Computed values

SnHfO₄ in Pnc2, No. 30 by GGA-PBE => calculated E_g (direct) 2.537 eV
NaC in I4₁/acd, No. 142, +2.25% (001) biaxial strain, out-of-plane dimension fixed by HSE06@PBE => calculated E_g (direct) 4.789 eV
TaNbO5 in Pm, +3% biaxial strain in the (001) plane by GW (G0W0 from PBE) => calculated E_g (direct) 2.974 eV
In₃AlN₄ in Cm, No. 8, +1.5% biaxial strain parallel to (001) by GGA-PBEsol => calculated E_g (direct) 0.363 eV
c-BN by PBE0@PBE => calculated E_g (direct) 11.33 eV; vs lab value: BN (hexagonal (layered), P63/mmc): smallest direct gap = 6.42 eV (film, 300 K, photocurrent excitation spectroscopy)
Cs3BrI2 in P4/mmm, +1% biaxial strain in the (001) plane by HSE06 hybrid DFT => calculated E_g (direct) 5.059 eV
Al₂SeS in P6̄m2, No. 187 by r2SCAN meta-GGA => calculated E_g (direct) 2.707 eV
trigonal Se, +2% (0001) biaxial strain, out-of-plane dimension fixed by DFT-LDA => calculated E_g (direct) 0.353 eV; vs lab value: unstrained Se (P3221): smallest direct gap = 1.95 eV (at an unstated temperature)
MgCl₂ in Fm3̄m, No. 225 by HSE06@PBE => calculated E_g (direct) 5.083 eV; vs lab value: MgCl2 (R-3m): band gap = 9.2 eV
Mg₂Cd₃Zn₃O₈ in P3m1, No. 156 by PBE0@PBE => calculated E_g (direct) 2.392 eV
TiSnS₄, free-standing 2D crystal, lattice fixed to that of ZrSnS₄ by HSEsol => calculated E_g (direct) 1.439 eV
cubic perovskite BiAlO₃ in Pm3̄m, No. 221, optimized from Pm-3m input geometry by WC => calculated E_g (direct) 1.925 eV
Ga3AlN4 in P-4m2 by HSE06@PBE => calculated E_g (direct) 3.568 eV; vs lab value: Ga3AlN4 (alloy, P63mc): band gap = 3.95 eV (film, 106 nm, 300 K, spectroscopic ellipsometry)
MgYLuO₄ in I4mm, No. 107 by PBE0@PBE => calculated E_g (direct) 5.974 eV
Pb₂Hg₂S₃Se in P3m1, No. 156, lattice fixed to that of Pb₂Cd₂S₃Se by HSE06@PBE (remark: doubtful: the step to a band edge, which was taken from another method's bands, may not hold here) => calculated E_g (direct) 1.060 eV
SnWO₅ in Pm, No. 6, uniaxial ε_[001] = +3.6%, ε_⊥ = 0 by HSE06@PBE => calculated E_g (direct) 2.791 eV
Al₂PAs in P3m1, No. 156 by GW (G0W0 from PBE) => calculated E_g (direct) 2.777 eV
β-Mg3As2 in P-3m1, +2% biaxial strain in the (10-10) plane by GGA-PBEsol => calculated E_g (direct) 0.881 eV; vs lab value: unstrained Mg3As2 (cubic, Ia-3): band gap = 2.6 eV
Li₂BiNbO₆ in R3, No. 146, lattice fixed to that of Li₂TaNbO₆ by PBE+U => calculated E_g (direct) 1.730 eV
Sr₂ZrSnO₆ in P4/mmm, No. 123 by HSE06 hybrid DFT => calculated E_g (direct) 5.808 eV
geikielite (MgTiO₃) by rev-vdW-DF2 => calculated E_g (direct) 3.617 eV; vs lab value: band gap = 3.7 eV (298 K)
YScGa4N6 in Cm, +1.6% biaxial strain in the (100) plane by MS2 => calculated E_g (direct) 2.810 eV
Ca₆CP₂Te in P4/mmm, No. 123 by MS2 => calculated E_g (direct) 0.174 eV
pyrophanite (MnTiO₃) in R3̄, No. 148, -3% biaxial strain parallel to (0001) by GGA-PBEsol => calculated E_g (direct) 1.062 eV